Cu5(SeO3)4Cl2 (P21/c): calculated and measured properties

Volume: calculated: r2SCAN+U 14.97 Å³/atom; DFT-r2SCAN 14.96 Å³/atom | expt.: 14.88 Å³/atom (293 K, diffraction)